| compound | symmetry | case | experiment | theory | remark | result |
|---|---|---|---|---|---|---|
| bct elemental tin | I4/mmm | - | volume = 29.51 Å³/atom (diffraction) | PBE+D3 | - | atomic volume 27.8 Å³ per atom |
| trigonal MgZnSSe | P3m1 | +2.4% biaxial strain in the (0001) plane, other dimensions held | - | GGA-PBEsol | - | average distance from each atom to its closest neighbor 2.417 angstrom; minimum distance from Se to its nearest neighbors 2.498 angstrom; longest Se bond length in the first coordination shell 2.627 angstrom |
| trigonal YAlBN3 | P3m1 | - | - | PET-OMAD-S (machine-learned potential) | without LO-TO splitting | top zone-centre optical mode 1029 cm⁻¹ |
| orthorhombic FeZn3C4 | Immm | at 12 GPa | - | GGA-PBEsol | - | density of states within about 0.2 eV of the Fermi energy 0.282 states/eV per atom |
| rhombohedral ordered In0.5Al1.5O3 | R3 | - | - | GGA-PBEsol | - | effective mass of electrons 0.35 m0 |
| Tl4V2O7 | P-3m1 | - | - | PW91 | doubtful | effective mass of electrons 1.26 m0 |
| cubic Pb2LaNbO6 | Fm-3m | - | - | GGA-PBEsol | - | effective mass of electrons 0.28 m0 |
| trigonal PbZnSSe | P3m1 | at 2 GPa | - | vdW-DF2 | - | calculated energy band gap 0.82 eV |
| PtSeS | P3m1 | +3% biaxial strain in the (0001) plane | - | LDA | - | density of states within about 0.2 eV of the Fermi energy 0.220 states/eV per atom |
| trigonal Sc2GaAlN4 | P3m1 | - | - | GGA-PBE | doubtful | hole conductivity effective mass (directional harmonic mean) 0.814 m0 |
| tetragonal TiFe2Pd | P4mm | - | - | EAM (force field) | doubtful: it relaxed to a cell whose proportions differ from the given one's by over 8% | Hill shear modulus 40.67 GPa; Hill-averaged Young's modulus 111.5 GPa; C11 192.8 GPa; C12 136.4 GPa; C13 141.8 GPa; C33 136.9 GPa |
| Li4Fe3CoO8 | R-3m | -0.5% uniaxial strain along [0001] | - | GGA-PBE | - | magnetic moment per atom 0.84 μB per atom |
| orthorhombic BaPbSn2O6 | Amm2 | +0.5% biaxial strain in the (001) plane | - | GGA-PBEsol | - | a-axis length 8.240 angstrom; lattice parameter b 5.827 angstrom; lattice constant c 5.815 angstrom; crystal density 8.063 g/cc; average distance from each atom to its closest neighbor 2.163 angstrom; minimum distance from O to its nearest neighbors 2.041 angstrom |
| ZrVTe8 | P422 | - | - | GGA-PBEsol | - | E_form -0.39 eV per atom |
| monoclinic TiW2NbO8 | P2/m | - | - | r²SCAN | - | density of states within about 0.4 eV of the Fermi energy 0.479 states/eV per atom |
| rhombohedral Ag2BiPO6 | R3 | -2.4% uniaxial strain along [0001] | - | LDA | - | strain energy Es 0.645 meV per atom; longitudinal stress in uniaxial tension (+) or compression (−) -0.354 GPa |